Compound	Space group	System	Method	Remark	Net moment [μB/atom]	expt.
NiFe2	Cmme	(110) surface, t_film = 3.5 Å	PBEsol	-	2.10	-
AlAu2Mn	Fm-3m	(110) surface, t_film = 6.7 Å	PBEsol	-	1.03	-
CuCo3	I4/mmm	(100) surface, t_film = 3.5 Å	PBEsol	-	1.29	-
FeNi	Pmma	-	r²SCAN	-	1.81	FeNi (alloy, Fm-3m): saturation moment per atom = 1.64 μB (magnetic induction)
Co3Fe3Mn2	R-3m	-	r²SCAN	-	2.36	-
CoMnSi	Pnma	(010) surface, t_film = 3.5 Å	r²SCAN	-	1.62	-
B2 FeCo	Pm-3m	(110) surface, t_film = 5.9 Å	PBEsol	-	2.23	-
Co	Fm-3m	(111) surface, 16.0 Å film	LDA	-	1.58	-
NiFe3	Cmmm	(010) surface, t_film = 3.9 Å	optB86b-vdW	-	2.22	-
SnFe3	-	slab model of the (0001) surface, thickness t ≈ 8 Å	r²SCAN	-	1.95	-
AlAgCo	P3m1	(11-20) surface, t_film = 4.2 Å	PBEsol	-	0.50	-
cubic GaMo4S8	-	(001) surface, t_film = 9.7 Å	PBEsol	-	0.04	-
CoCu	P-6m2	-	PBEsol	-	0.77	-
hcp nickel	-	-	PBE	doubtful	0.59	Ni (Fm-3m): saturation moment per atom = 0.6 μB (bulk)
calcium iridate	Cmcm	-	PBEsol	-	0.08	saturation moment per atom = 0.008 μB (polycrystal, 5 K, SQUID magnetometry)
NiPd2Co	P-6m2	-	PBEsol	-	0.83	-
MnNiTi2O6	R3	-	PBEsol	not the ground state	0.70	-
AgCo	P-6m2	-	SCAN	-	0.88	-
NiPdFeMn	P4mm	(110) surface, t_film = 5.7 Å	r²SCAN	-	2.08	-
GaMnNi2	I4/mmm	(100) surface, t_film = 3.8 Å	PBE	-	1.14	-
PtNi	P-6m2	(11-20) surface, t_film = 6.7 Å	PBEsol	-	0.55	-
Co2FeMn	Imm2	-	PBEsol	-	2.23	-
MnP-type chromium monoarsenide	-	(100) surface, t_film = 8.4 Å	LDA	doubtful: the cells may differ in a second way, such as a distortion that only some of them made, so their differences needn't come from the stated change	1.30	-
tetragonal rutile vanadium(IV) oxide	-	(100) surface, t_film = 9.2 Å	PBEsol	-	0.33	-